At the DFT (LDA) level, the (100) surface of white tin (tin) (11.7 Å slab) shows a N(E) within ~0.2 eV of E_F of 0.515 states/eV per atom.
At the DFT-r2SCAN level, a (100)-oriented SnBi surface (I-4m2) (18.6 Å slab) (remark: doubtful: it includes the strain energy of another functional's geometry) shows a surface energy σ of 0.30 J/m².
At the DFT (LDA) level, Ge_P (next to 4 Nb and 2 Ta) in ordered Ta0.5Nb0.5P (Imm2) (biaxial ε_∥ = +0.5% on (010) ≡ {100}_tet, doping level 1/18) shows a ΔE_sub of 1.76 eV.
At the PBE+rVV10L level, a 2D sheet of HfSSe (P3m1) (4 monolayers) shows an IP of 5.70 eV.
At the r2SCAN+D3(BJ) level, neutral Va_Bi in sodium bismuth titanate (R3) (40-atom supercell, referenced to the pure elements) (remark: doubtful: it includes the strain energy of another functional's geometry) shows an E_f of 5.94 eV.
According to HSE06@PBE, a 2D sheet of ordered MoSe1.5Te0.5 (Pmc21) (1 ML) (remark: doubtful) has an E_vac − E_CBM of 3.18 eV.
At the DFT-PBEsol level, Fe2Co2Ni (Imm2) (remark: doubtful: it includes the strain energy of another functional's geometry) shows an excess enthalpy over a mechanical mixture of Immm Fe2Ni3 and Immm Fe2Co3 of 50.23 meV per atom.
According to DFT-PBEsol, a (11-20)-oriented GaAlPSb surface (P3m1) (12.3 Å slab) has a surface energy σ of 0.43 J/m².
According to PBE+D3(BJ), niobium disulfide (P63/mmc) has an a of 3.301 Å, a lattice constant c of 11.51 Å, a ρ_calc of 4.801 g/cc, an average nearest-neighbor distance ⟨d_NN⟩ of 2.464 Å and an average interlayer distance d of 5.755 Å. When it is measured, a = 3.31, c = 11.89 Å (2H, diffraction) and the density is 4.41 g/cm³ (hexagonal).
At the DFT-PBEsol level, neutral Va_O (next to 1 Ga and 3 Zn) in IGZO (R3m) (calculated in a cell of 28 atoms) shows a mean outward displacement of first-shell atoms from the defect site of -0.111 Å and a maximum atomic displacement in the host lattice of 0.205 Å.
At the DFT-HSE06 level, GeSi5 (P3m1) shows a calculated largest energy gap near the Fermi level of 0.990 eV and a calculated HOMO-LUMO gap of 0.990 eV.
According to HSE06@PBE, a (100)-oriented Al3PAs2 surface (I-4m2) (10.0 Å slab) has a calculated electronic band gap of 1.54 eV.